Compound, Space group, Case, Functional, Volume [Å³ per atom], experiment
Rh2Cu3, R-3m, -, PET-OMat-S (machine-learned potential), 12.9, -
In4GaAs3Sb2, Imm2, (010)-plane biaxial strain: +2.25%, r2SCAN, 25.1, -
Ag4Cl2IBr, I-4, -, GFN1-xTB (tight binding), 30.7, -
K2PdF3I, Amm2, -, SevenNet-l3i5 (machine-learned potential), 22.0, -
intermetallic VCo3, Pm-3m, (001)-plane biaxial strain: +1.6%, r2SCAN, 10.7, unstrained VCo3 (P6/mmm): volume = 11.21 Å³/atom (diffraction)
cesium lead bromide (CsPbBr3), R-3c, -, HSE06, 41.5, "CsPbBr3 (Pnma): volume = 39.66 Å³/atom (293 K, diffraction)"
intermetallic Co4Pd3Ni2, C2/m, -, PBEsol, 12.0, -
InSb, Pmna, -, r2SCAN, 28.2, InSb (F-43m): volume = 33.85 Å³/atom (diffraction)
lead oxide (Pb3O4), Pbam, under uniaxial strain of +1% in the [100] direction, optB88-vdW, 17.8, "unstrained Pb3O4 (P42/mbc): volume = 18.20 Å³/atom (293 K, diffraction)"
calcium ruthenium lead oxide (CaRuPb2O6), R-3, "R-3-ordered, unlike-pair fraction 57%", r2SCAN, 13.8, -
Yb2AgAuIn4, Amm2, +1.5% uniaxial strain along [010], r2SCAN, 23.5, -
AgAuZnSiS4, I-4, -, PBEsol, 20.1, -